First-principles data

DFT (r2SCAN) gives orthorhombic ClCoCuS [I212121] a V/N of 19.2 Å³ per atom. DFT (r2SCAN) gives tetragonal CdCu2Te4Zr [P-42m] a V/N of 30.3 Å³ per atom. r2SCAN+U predicts that tetragonal F6FePd [P4/mmm] has a V/N of 15.1 Å³ per atom. DFT (r2SCAN) predicts that tetragonal Cd4Na5Pb11 [P4/mmm] has a V/N of 27.4 Å³ per atom. DFT (r2SCAN) gives orthorhombic LaO6Sc2Y [Pmc21] a V/N of 12.8 Å³ per atom. DFT (r2SCAN) predicts that hexagonal AlPtTh [P-62m] has a V/N of 21.4 Å³ per atom. DFT (r2SCAN) predicts that monoclinic ordered Mg0.5Zn0.5SiP2 [C2] has a V/N of 19.9 Å³ per atom. DFT (r2SCAN) gives tetragonal Na2O6TeTh [P42] a V/N of 13.8 Å³ per atom. r2SCAN+rVV10 predicts that Pd3As5Br21 [P-1] has a V/N of 31.1 Å³ per atom. DFT (PBE) predicts that rhombohedral I6PtSn [R3] has a V/N of 43.3 Å³ per atom. DFT (PBE) gives cubic PdRuZr2 [Fm-3m] a V/N of 18.1 Å³ per atom. DFT (PBE) predicts that Ta3SiB5 [Cmcm] has a V/N of 10.1 Å³ per atom. DFT (r2SCAN) gives tetragonal CoCrMoO6 [P-421m] a V/N of 9.8 Å³ per atom. DFT (r2SCAN) gives tetragonal Si3TcTi4 [I4/mcm] a V/N of 14.8 Å³ per atom. Experiment gives Mg2Yb (P63/mmc) a volume of 28.33 Å³/atom (diffraction). DFT (r2SCAN) predicts that MgZn2-type Mg2Yb has a V/N of 26.8 Å³ per atom. r2SCAN+rVV10 predicts that K2PdBr5 [C2/m] has a V/N of 31.5 Å³ per atom. DFT (r2SCAN) gives hexagonal Ba3C3FeN3 [P63/m] a V/N of 20.6 Å³ per atom. r2SCAN+rVV10 predicts that orthorhombic PbS3Ta [Pma2] has a V/N of 22.6 Å³ per atom. DFT (r2SCAN) predicts that triclinic CCa2N [P-1] has a V/N of 18.9 Å³ per atom. DFT (r2SCAN) gives monoclinic Ca3N6Sr2 [C2/m] (ISPIN = 1) a V/N of 16.1 Å³ per atom. DFT (r2SCAN) gives monoclinic CsO6ReSr2 [Pc] a V/N of 15.7 Å³ per atom. r2SCAN+rVV10 gives SrH3BO4 [Cc] a V/N of 8.7 Å³ per atom. DFT (r2SCAN) predicts that rhombohedral Al7Ca4Sr3 [R-3m] has a V/N of 27.9 Å³ per atom. DFT (r2SCAN) gives triclinic As2Pd6Se11 [P1] a V/N of 25.1 Å³ per atom.